DFT (PBE) run on B27 titanium monosilicide, Ge atom occupying a Si lattice site, 12.5% Ge substitution finished: lattice constant a = 6.558 Å, lattice constant b = 3.666 Å, lattice constant c = 5.026 Å, mean distance from the doped site to its 9 nearest neighbours = 2.623 Å, change in volume per atom = 1.040 %
r²SCANh run on HgSnCO in R3m, (112̄0) slab, slab thickness = 14.5 Å finished: ionization energy = 5.74 eV
revPBE run on beta-trisilicon tetranitride, (0001) slab, slab thickness = 5.9 Å finished: electron affinity = 3.54 eV; vs measured: Si3N4 (amorphous): electron affinity 2.1 eV
DFT (PBE) run on TaSiC₂ in P6₃mc, In atom occupying a Ta lattice site, 1/8 substitution finished: substitution energy = 1.71 eV
DFT (PBEsol) run on Mg₃CdZn₂O₆ in P3m1, N atom occupying an O lattice site (site 2 of 6), 4.17% N substitution finished: net spin moment of the cell = 1 μB, largest spin moment on one atom = 0.423 μB
PET-OMat-S (machine-learned potential) run on ordered CdSe₀.₅Te₀.₅ in P3m1, Bi atom occupying a Te lattice site, 1/9 substitution finished: substitution energy = 1.80 eV
hybrid DFT (HSE06) run on 2H-molybdenum(IV) selenide in P6₃/mmc, Ta atom occupying a Mo lattice site, 1-in-8 doping, with +3.6% equibiaxial strain parallel to (0001) finished: theoretical widest gap near the Fermi level = 0.729 eV, theoretical gap between filled and empty levels = 0.000 eV; vs measured: undoped MoSe2 (layer-type, P63/mmc): band gap 1.1 eV
DFT (r2SCAN) run on bixbyite diindium trioxide in Ia3̄ finished: energy of formation = -1.85 eV/atom; vs measured: formation enthalpy -926 kJ/mol (C-M2O3 type, 298 K)
DFT (PBEsol) run on Sn4AsP3 in Pm-3m (remark: doubtful) finished: density of states within about 0.4 eV of the Fermi level = 0.335 states/eV per atom
DFT (LDA) run on titanium disulphide (TiS₂) in P3̄m1 finished: volume = 17.3 Å³/atom; vs measured: volume 19.14 Å³/atom (diffraction)
revPBE run on GaAlN2 in P3m1, (11-20) surface, 7.9 Å film finished: ionization energy = 5.50 eV
Stillinger-Weber (force field) run on Hg3ZnSe2Te2 in Pm finished: shear modulus (Hill average) = 17.05 GPa, Young's modulus (Hill average) = 45.83 GPa, Poisson's ratio (Hill average) = 0.344, longitudinal speed of sound in a polycrystal = 3.058 km/s, transverse speed of sound in a polycrystal = 1.492 km/s, elastic Debye temperature = 161.9 K
TPSS run on Al₃P₂As in Imm2, (010) slab, slab thickness = 17.6 Å finished: electron affinity = 4.53 eV
revPBE+D3(BJ) run on ordered GaTe₀.₅Se₀.₅ in R3m, 2D form, 1-layer (remark: doubtful) finished: electron affinity = 3.62 eV
revPBE run on Li₂AgSn in F4̄3m, neutral Li vacancy (next to 4 Ag and 4 Li), 32-atom simulation cell, with respect to the elemental phases finished: defect formation energy = 1.33 eV
DFT (LDA) run on NaLaHfSnO₆ in I4̄ (remark: doubtful: it includes the strain energy of another functional's geometry) finished: energy of formation = -3.00 eV/atom